First-principles data

compound & space group & theory & B_0 [GPa] & shear elastic modulus [GPa] & Young's modulus [GPa] & observed \\
\hline
ReB2-type OsB2 & - & DFT (r2SCAN) & 339 & 202 & 505 & OsB2 (Pmmn): bulk modulus = 343 GPa (equation of state), Young's modulus = 410 GPa \\
Ca5Ge3 & I4/mcm & DFT (r2SCAN) & 41 & 31 & 74 & - \\
Lu2(BO3)F3 & R32 & DFT (r2SCAN) & 100 & 46 & 120 & - \\
intermetallic Pd4ZnAl3 & Im-3m & DFT (r2SCAN) & 169 & 52 & 141 & - \\